formula & symmetry & case & functional & result & experiment \\
\hline
tetragonal V2MnIr2CuGa2 & P-4m2 & - & r²SCAN & field gradient Vzz (Ga) 1.88 ×10²¹ V/m²; field gradient's asymmetry (Ga) 0.80; quadrupole coupling size (Ga) 7.79 MHz; highest NQR line (Ga) 4.29 MHz & - \\
orthorhombic Ba2Sr & Immm & - & r²SCAN & formation energy 0.00 eV/atom & - \\
L21 Ni2CuSn & - & 119Sn Mössbauer effect & r²SCAN & isomer shift against CaSnO3 or SnO2 (Sn) 1.31 mm/s; quadrupole splitting (Sn) 0.00 mm/s & - \\
RaAl(BO3)F2 & P-62c & - & r2SCAN with spin–orbit coupling & valence spin splitting 9 meV; conduction spin splitting 0.00 meV & - \\
orthorhombic YRhIr2B2 & Cmmm & - & r²SCAN & interband ε2 (3 eV) 15; interband ε2 (5 eV) 9.2 & - \\
hexagonal Ti4GeC3 & P63/mmc & - & r²SCAN & colour CIELAB (L*) 77; colour CIELAB (a*) 2; colour CIELAB (b*) 5; colour CIELAB (C*) 5 & - \\
rhombohedral Fr2RbVF6 & R-3m & - & r2SCAN+U & computed band gap 1.89 eV & - \\
triclinic C18H17Cl2NO5 & P1 & - & r2SCAN+rVV10 & elastic constant (C11) 18.7 GPa; elastic constant (C12) 8.1 GPa; elastic constant (C13) 8.6 GPa; elastic constant (C22) 15.5 GPa; elastic constant (C23) 8.7 GPa; elastic constant (C33) 20.7 GPa & - \\
Y2PdSb2 & P63mc & - & r2SCAN+rVV10 & permittivity at 633 nm (ε1) 7.0; permittivity at 633 nm (ε2) 18 & - \\
monoclinic CsRbCoI4 & P21/m & - & r2SCAN+U+rVV10 & mean Bader basin volume (Cs) 41.8 Å³; mean Bader basin volume (Rb) 30.0 Å³; mean Bader basin volume (Co) 15.1 Å³; mean Bader basin volume (I) 54.1 Å³ & - \\
hexagonal Zr6SiAs2 & P-62m & - & r²SCAN & electrons per atom (filled shells, Zr 4d) 3.2; band centre from the Fermi level (filled shells, Zr 4d) -2.08 eV; electrons per atom (filled shells, Si 3p) 2.9; band centre from the Fermi level (filled shells, Si 3p) -3.18 eV; electrons per atom (filled shells, As 4s) 1.5; band centre from the Fermi level (filled shells, As 4s) -11.98 eV & - \\
monoclinic C3H3O3N3 & C2/c & - & r2SCAN+rVV10 & volume 9.5 Å³/atom & volume = 10.08 Å³/atom (293 K, diffraction) \\
KTP-type KVO(PO4) & - & - & r2SCAN+U & net magnetic moment 0.12 μB/atom & - \\
tetragonal Cd5PoS4 & I-4m2 & - & r2SCAN+rVV10 shifted to the HSE06 gap & refractive index at 589 nm (across c) 2.64; refractive index at 589 nm (along c) 2.72 & - \\
rhombohedral Sr2CuGa & R3m & - & r2SCAN+rVV10 & bulk modulus 22 GPa & - \\
orthorhombic Li5ScCl8 & Cmmm & - & r²SCAN & mean Bader charge (Li) 0.92 e; mean Bader charge (Sc) 2.02 e; mean Bader charge (Cl) -0.82 e & - \\